* wurtzite CuCl (space group P63mc), -0.8% uniaxial strain along [1-100]: DFT-PBE average electron effective mass 0.22 m0 [lab value: unstrained CuCl (F-43m): electron mass 0.5 m_e (quoted handbook value)]
* zinc-blende ZnSe (space group F4̄3m, no. 216), uniaxial [110] strain of -2.4%: DFT-PBEsol average electron effective mass 0.09 m0 [lab value: unstrained ZnSe (F-43m): electron mass 0.16 m_e (zone-centre band edge, estimated for 0 K)]
* Mo₄FeS₈ (space group F4̄3m, no. 216): PET-OMat-S (machine-learned potential) (remark: without LO-TO splitting) maximum zone-center phonon frequency (no LO-TO splitting) 430 cm^-1
* RuFe2Pd (space group P4/mmm), -1.6% biaxial strain in the (001) plane: DFT-PBE (remark: doubtful) strain perpendicular to the (001) plane 2.463 %